Simulation summary

Calculations on anti-Th3P4-type La4Sb3 with r2SCAN+rVV10 yield a volume of 32.3 Å3/atom. Experiment gives it a volume of 31.89 Å³/atom (diffraction).
With r2SCAN+rVV10, we obtain for CaLaNi (space group Immm) a volume of 28.9 Å3/atom.
With DFT (r2SCAN), we obtain for Ba6Ag2AuO (space group No. 14) a volume of 37.6 Å3/atom.
With DFT (r2SCAN), we obtain for Y5Au4Ga (space group No. 123) a volume of 23.0 Å3/atom.
Calculations on Y4Pd12Ga (space group No. 229) with DFT (r2SCAN) yield a volume of 17.4 Å3/atom.
Calculations on C12H18BrN4O3Re (space group P-1) with r2SCAN+rVV10 yield a volume of 9.8 Å3/atom.
Calculations on Ba2CuF6 (space group No. 12) with r2SCAN+U yield a volume of 14.6 Å3/atom. Experimentally, Ba2CuF6 (Cmce) has a volume of 15.09 Å³/atom (diffraction).
Calculations on Mn2Pd3Zn (space group P2/m) with DFT (r2SCAN) yield a volume of 14.5 Å3/atom.
With DFT (r2SCAN), we obtain for WNiP8 (space group No. 163) a volume of 14.7 Å3/atom.
With DFT (r2SCAN), we obtain for Ca3MgIn12 (space group No. 123) a volume of 25.3 Å3/atom.
Calculations on BiNiIn2S6 (space group No. 11) with r2SCAN+rVV10 yield a volume of 23.9 Å3/atom.
With DFT (r2SCAN), we obtain for La2RhIr3 (space group R-3m) a volume of 18.9 Å3/atom.
Calculations on Rb2IrTe3O12 (space group No. 12) with DFT (r2SCAN) yield a volume of 14.4 Å3/atom.
Calculations on Ga2SnI6 (space group No. 146) with r2SCAN+rVV10 yield a volume of 39.9 Å3/atom.
With DFT (r2SCAN), we obtain for LiBi2IrO6 (space group No. 14) a volume of 12.7 Å3/atom.
With r2SCAN+rVV10, we obtain for BaSe2S (space group No. 9) a volume of 32.7 Å3/atom.
Calculations on Sc2HfAs3 (space group No. 139) with DFT (r2SCAN) yield a volume of 20.1 Å3/atom.
With DFT (r2SCAN), we obtain for Sc11Cu4Zn9 (space group No. 65) a volume of 17.7 Å3/atom.
With DFT (r2SCAN), we obtain for Nb3CP (space group Cmcm) a volume of 14.1 Å3/atom.
With DFT (r2SCAN), we obtain for TiNi (space group No. 157) a volume of 13.3 Å3/atom. In experiments on TiNi (P21/m), the volume is 13.68 Å³/atom (diffraction).
Calculations on PdPaBr6 (space group No. 12) with r2SCAN+rVV10 yield a volume of 31.0 Å3/atom.
Calculations on Au2InSn3 (space group No. 72) with DFT (r2SCAN) yield a volume of 25.9 Å3/atom.
With r2SCAN+rVV10, we obtain for Ba2AsN2 (space group No. 12) a volume of 27.1 Å3/atom.
With DFT (r2SCAN), we obtain for Ca5Ge2As6 (space group Pbam) a volume of 24.4 Å3/atom.
With DFT (r2SCAN), we obtain for SrRh6Sn3Si (space group No. 187) a volume of 17.4 Å3/atom.
Calculations on C12H32CuF2N4O4 (space group P-1) with r2SCAN+rVV10 yield a volume of 7.6 Å3/atom.
Calculations on CaAg2Ga (space group No. 166) with DFT (r2SCAN) yield a volume of 21.8 Å3/atom.
Calculations on Cs4Ce3YS8 (space group No. 166) with r2SCAN+rVV10 yield a volume of 30.8 Å3/atom.
Calculations on Ba2RhPaO6 (space group No. 225) with DFT (r2SCAN) yield a volume of 14.9 Å3/atom.
Calculations on HfTiMo4 (space group No. 216) with DFT (r2SCAN) yield a volume of 17.4 Å3/atom.
With DFT (r2SCAN), we obtain for YHf3Pd12 (space group No. 123) a volume of 16.1 Å3/atom.
With DFT (r2SCAN), we obtain for TaMnCoIr (space group Pmmm) a volume of 14.5 Å3/atom.